How well do first-principles methods describe Nb7Fe3B8 (P6/mmm)?

Volume: calculated: r2SCAN 11.04 Å³/atom; PBE 11.03 Å³/atom | experiment: 11.01 Å³/atom (295 K, diffraction)
Debye temperature: calculated: r2SCAN 726 K | experiment: 688 K (hexagonal Nb7Fe3B8 type, ceramic, calorimetric, relaxation calorimetry)